DFT-r2SCAN gives Ca2Cu2AsP [P-6m2] a formation energy per atom of -0.96 eV atom⁻¹.
DFT-r2SCAN gives Ba2Zn4AlSn3 [P-4m2] an electronic density of states N(E_F) with SO coupling of 0.26 per eV per atom.
DFT-r2SCAN predicts that CsCl-type GdCd has a shear modulus μ of 25.3 GPa, a Young modulus of 66.1 GPa, a ν of 0.31, a mass density of 8.44 g/cm^3, a B of 57.4 GPa and an A^U of 2.1.
DFT-r2SCAN predicts that MnNi7 [Fm-3m] has a ħω_p (intraband, unscreened) of 6.54 eV, a lowest plasmon frequency of 11.69 eV, a −ε′/ε″ (633 nm) of 0.47, an absorptance averaged over the solar spectrum in the opaque limit of 31 %, a visible transmittance T_vis at a film thickness of 10 nm of 22 % and an interband ε_2 averaged over 800–2500 nm of 30.
r²SCAN+U predicts that Ca2MnSbO6 [P-1] has an effective mass of holes in a direction inclined at 8° to [110] of 0.64 mₑ, an effective mass of holes in a direction inclined at 9° to [1−1−1] of 2.4 mₑ and an effective mass of holes in a direction inclined at 4° to [1−11] of 2.5 mₑ.
r²SCAN+rVV10 predicts that C3H8ClNO4 [P21/c] has a cell volume per atom of 8.8 Å³/atom. As measured, it has a volume of 9.71 Å³/atom (293 K, diffraction).
DFT-r2SCAN gives Pd3CrO6 [Cmmm] a resistivity–mean free path product along the worst axis of 701 ×10⁻¹⁶ Ω m².
DFT-r2SCAN predicts that Mg2AgAl3 [R-3m] has an absorption cross section per particle volume (C_abs/V) for a small sphere immersed in water, 400 to 700 nm of 8.1 μm²/μm³ and an absorption cross section per particle volume (C_abs/V) for a small sphere immersed in water, 700 to 1350 nm of 2.1 μm²/μm³.
r²SCAN+rVV10 gives C24H24Cl6Cu2N4O8 [P-1] a N 2p PDOS per atom integrated over occupied states of 3.1, a normalized first moment of the occupied N 2p projected density of states about the VBM of -4.44 eV, a H 1s PDOS per atom integrated over occupied states of 0.6, a normalized first moment of the occupied H 1s projected density of states about the VBM of -6.01 eV, a Cu 3d PDOS per atom integrated over occupied states of 9.2 and a normalized first moment of the occupied Cu 3d projected density of states about the VBM of -2.29 eV.
DFT-r2SCAN predicts that FeTh2S5 [C2/c] has a stiffness coefficient c46 of 0.6 GPa.
r²SCAN+rVV10 predicts that La3Au2As4 [C2/m] has a lightness (L*) of 72, a CIELAB a* (+ red, − green) of 1, a b* (CIELAB color) of -1 and a CIELAB chroma of 1.
DFT-r2SCAN predicts that Ba2Eu3Si7 [P-62m] has a d(log moment)/d(log volume) of 0.04 and a B of 53.7 GPa.
DFT-r2SCAN predicts that Sr2ScRh4Sb3 [P-4m2] has a resistivity–mean free path product along the worst axis of 30.2 ×10⁻¹⁶ Ω m².
DFT-r2SCAN predicts that FeTi3S6 [R-3] has an EFG tensor eigenvalue V_zz for Fe of -5.50 ×10²¹ V/m², a η_Q(Fe) of 0.00, an EFG tensor eigenvalue V_zz for S of 3.07 ×10²¹ V/m², a η_Q(S) of 0.17, a S NQCC (absolute value) of 5.15 MHz and a S NQR frequency ν_NQR (highest line) of 2.59 MHz.
r²SCAN+U gives Mg14NiAlO16 [Pmmm] a formation energy per atom of -2.91 eV atom⁻¹.
r²SCAN+rVV10 shifted to the HSE06 gap predicts that KIn(C2O4)2·4H2O [I41/a] has a long-wavelength refractive index of 1.57, a high-frequency dielectric constant of 2.46, a n(589 nm) of 1.59, a Δn(λ → ∞) of 0.004, a birefringence (λ = 589 nm) of 0.007 and a V_d of 55.
DFT-r2SCAN gives Co2Ni3Pt [R-3m] a bulk modulus B of 220 GPa.
DFT-r2SCAN predicts that Ta3AsS3 [P63/m] has a bulk modulus B of 105 GPa.
r²SCAN+SOC gives MgVRhIr [P4mm] a MAE/V of 1.01 MJ/m³, a magnetocrystalline anisotropy (MCA) of 0.36 meV per magnetic atom and a spin contribution to the magnetization of 0.20 T.
DFT-r2SCAN predicts that TiIrZn2 [P21/m] has an electronic density of states N(E_F) with SO coupling of 0.38 per eV per atom and an E_coh with spin-orbit coupling of 3.99 eV atom⁻¹.
DFT-r2SCAN predicts that Rb2Li2ThO4 [C2/m] has a minimum lithium–oxygen bond distance d_min of 1.93 angstrom, a minimum thorium–oxygen bond distance d_min of 2.30 angstrom and a minimum rubidium–oxygen bond distance d_min of 2.94 angstrom.
r²SCAN+rVV10 predicts that Y3RuBi [P21/m] has a minimum yttrium–ruthenium bond distance d_min of 2.69 angstrom and a minimum yttrium–bismuth bond distance d_min of 3.21 angstrom.
DFT-r2SCAN predicts that Sr7Ca2Al3O12F3 [P1] has an average atomic basin volume of strontium from Bader analysis of 15.7 Å^3, an average atomic basin volume of calcium from Bader analysis of 11.6 Å^3, an average atomic basin volume of aluminum from Bader analysis of 3.5 Å^3, an average atomic basin volume of oxygen from Bader analysis of 15.6 Å^3 and an average atomic basin volume of fluorine from Bader analysis of 12.6 Å^3.
DFT-r2SCAN gives La3Mg4Cu4 [Immm] a cell volume per atom of 22.6 Å³/atom.
DFT-r2SCAN predicts that La2Ir3PtAl4 [P-4m2] has a cell volume per atom of 19.0 Å³/atom.
r²SCAN+rVV10 gives C11H16N2O2SiW [P-1] an energy offset between the first and second valence bands of 0.06 eV.
DFT-r2SCAN gives La2Ir2Ge2C [C2/m] a plasma energy ħω_p of 3.06 eV, an rms electron group velocity at E_F of 3.38 ×10⁵ m/s, an electrical resistivity times electron MFP of 19.7 ×10⁻¹⁶ Ω m², a smallest principal plasma frequency of 2.36 eV, a ħω_p (max) of 3.55 eV and a resistivity scaling figure of merit ρλ for the best axis of 16.5 ×10⁻¹⁶ Ω m².
DFT-r2SCAN predicts that YCo2Sn2 [P21/m] (remark: metallic, and in good metals electrons carry most of the heat) has a bulk/shear modulus ratio of 3.33, a longitudinal wave velocity of 3.98 km/s, a transverse sound velocity of 1.84 km/s, an average sound speed v_avg of 2.07 km/s, a characteristic Debye temperature Θ of 230 K and a lower limit of lattice thermal conductivity of 0.59 W/m·K.
DFT-r2SCAN predicts that Ti5Ga2As2 [Cmce] has a Ti 3d PDOS at E_F (states/eV/Ti atom) of 0.97, a Ga 4s PDOS at E_F (states/eV/Ga atom) of 0.008, a Ga 4p PDOS at E_F (states/eV/Ga atom) of 0.10, an As 4s PDOS at E_F (states/eV/As atom) of 0.006 and an As 4p PDOS at E_F (states/eV/As atom) of 0.074.
DFT-r2SCAN gives Sc3MgFe [Pmma] a formation energy per atom of 0.05 eV atom⁻¹.
DFT-r2SCAN predicts that RbMgPO4 [Pna21] has a b-axis electron effective mass of 0.49 mₑ, an electron effective mass m_e* along the c direction of 0.49 mₑ and an a-axis electron effective mass of 0.51 mₑ.
DFT-r2SCAN gives RuRhGaSi [F-43m] a Ru 4d PDOS at E_F (states/eV/Ru atom) of 0.53, a Rh 4d PDOS at E_F (states/eV/Rh atom) of 0.33, a Ga 4s PDOS at E_F (states/eV/Ga atom) of 0.059, a Ga 4p PDOS at E_F (states/eV/Ga atom) of 0.056 and a Si 3p PDOS at E_F (states/eV/Si atom) of 0.062.